Be13C5N2 (space group P4/mmm) was studied in r2SCAN, where its enthalpy of formation equals -0.48 eV/atom.

BiCu4O3 (space group No. 5) (no spin) was studied in r²SCAN+rVV10, where its enthalpy of formation equals -0.66 eV/atom.

Mo2SiO5 (space group No. 141) was studied in r2SCAN, where its theoretical density equals 5.04 g/cc, its decomposition energy ΔE_d (compound minus competing phases) equals 118 meV per atom and its atomisation energy per atom equals 5.97 eV/atom.

Within r²SCAN+DMFT at 600 K with a fixed double counting, paramagnetic, Hf2Nb2Mn6GaAl (space group No. 156) (double counting: fixed, bands: r2scan, kelvin: 600) is found to have a DMFT spectral gap in the paramagnetic state of 0.0 eV.

Within r2SCAN, NiAl3SiN5 (space group No. 55) (no spin) is found to have a theoretical density of 3.79 g/cc and an atomisation energy per atom of 5.45 eV/atom.

Zn3GaN3 (space group No. 29) was studied in r2SCAN, where its theoretical density equals 5.83 g/cc, its decomposition energy ΔE_d (compound minus competing phases) equals 40 meV per atom and its atomisation energy per atom equals 3.26 eV/atom.

Within r2SCAN, wurtzite-derived Zn2PN3 is found to have a volume of 10.4 Å³/atom.

CoSi2Bi (space group No. 164) (no spin) was studied in r²SCAN+rVV10, where its enthalpy of formation equals -0.23 eV/atom.

L10 CoPt (space group No. 123) was studied in r2SCAN, where its K_0 equals 230 GPa.

cubic perovskite BaMoO3 (space group No. 221) (reaction: uptake_O2) was studied in the RPA on a reaction (on r²SCAN's orbitals), where its RPA-calculated energy liberated on incorporation of O2 equals 6.16 eV per molecule.

SiO2 (space group P6222) was studied in HSE06, where its enthalpy of formation equals -2.92 eV/atom. In experiments on SiO2 (P3121), the formation enthalpy is -910.9 kJ/mol (298 K, Kubaschewski thermochemical tables).

SrCuSb2O5 (space group No. 1) was studied in r2SCAN, where its enthalpy of formation equals -1.62 eV/atom.